β-BFe; r²SCAN; mass density 6.791 g/cc; nearest-neighbor distance averaged over all atoms 1.956 angstrom; unit-cell edge length a 5.488 angstrom; unit cell dimension b 2.918 angstrom; unit-cell parameter c 4.071 angstrom; average Fe-site bond length (6 nearest neighbors) 2.159 angstrom [expt.: density = 6.75 g/cm³, a = 5.51, b = 2.95, c = 4.06 Å (powder, room-temperature XRD, on the paper's own axes)]
CdS [No. 186]; HSE06; mass density 4.696 g/cc; nearest-neighbor distance averaged over all atoms 2.550 angstrom; unit-cell edge length a 4.164 angstrom; unit-cell parameter c 54.42 angstrom; average Cd-site bond length (4 nearest neighbors) 2.550 angstrom [expt.: CdS (wurtzite, zincblende): density = 4.82 g/cm³ (300 K)]
As₂La₈SSeTe₄ [No. 12]; r²SCAN; mass density 6.255 g/cc; nearest-neighbor distance averaged over all atoms 3.077 angstrom; unit-cell edge length a 15.26 angstrom; unit cell dimension b 8.834 angstrom; unit-cell parameter c 8.985 angstrom; cell angle beta (conventional cell) 124.4 degrees
Zr4N4BrClI2 [Aem2]; HSE06+D3; mass density 4.664 g/cc; nearest-neighbor distance averaged over all atoms 2.363 angstrom; unit-cell edge length a 7.259 angstrom; unit cell dimension b 8.192 angstrom; unit-cell parameter c 18.92 angstrom
AuLiO₄Sr₂ [No. 123]; HSE06; mass density 6.595 g/cc; nearest-neighbor distance averaged over all atoms 2.168 angstrom; unit-cell edge length a 5.709 angstrom; unit-cell parameter c 3.424 angstrom
ordered Mg₁.₅Zn₀.₅Pd [No. 65]; r²SCAN; mass density 6.024 g/cc; nearest-neighbor distance averaged over all atoms 2.729 angstrom; unit-cell edge length a 4.431 angstrom; unit cell dimension b 13.36 angstrom; unit-cell parameter c 3.269 angstrom; average Pd-site bond length (14 nearest neighbors) 2.940 angstrom
NaLi5Se6 [R32]; r²SCAN; mass density 3.638 g/cc; nearest-neighbor distance averaged over all atoms 2.685 angstrom; unit-cell edge length a 7.202 angstrom; unit-cell parameter c 16.21 angstrom; mean distance between the Se site and its first-shell neighbors 2.657 angstrom
Mo₃TaTe₈ [No. 44]; r2SCAN+rVV10; mass density 7.896 g/cc; nearest-neighbor distance averaged over all atoms 2.734 angstrom; unit-cell edge length a 3.588 angstrom; unit cell dimension b 28.12 angstrom; unit-cell parameter c 6.209 angstrom; average Te-site bond length (3 nearest neighbors) 2.743 angstrom
PbSe₃Zr [No. 221]; HSE06; mass density 6.339 g/cc; nearest-neighbor distance averaged over all atoms 2.813 angstrom; unit-cell edge length a 5.195 angstrom; average Se-site bond length (2 nearest neighbors) 2.598 angstrom
Co₂Fe₅Ni [No. 123]; PBEsol; mass density 8.577 g/cc; nearest-neighbor distance averaged over all atoms 2.425 angstrom; unit-cell edge length a 5.610 angstrom; unit-cell parameter c 5.607 angstrom
S₅TeTi₃ [No. 157]; r2SCAN+D3(BJ); mass density 3.841 g/cc; nearest-neighbor distance averaged over all atoms 2.439 angstrom; unit-cell edge length a 5.989 angstrom; unit-cell parameter c 6.005 angstrom; average Ti-site bond length (6 nearest neighbors) 2.475 angstrom
wurtzite AlSb; PBEsol; mass density 4.212 g/cc; nearest-neighbor distance averaged over all atoms 2.668 angstrom; unit-cell edge length a 4.349 angstrom; unit-cell parameter c 7.160 angstrom; closest interatomic contact involving aluminum 2.668 angstrom [expt.: AlSb (cubic, F-43m): density = 4.26 g/cm³ (298 K)]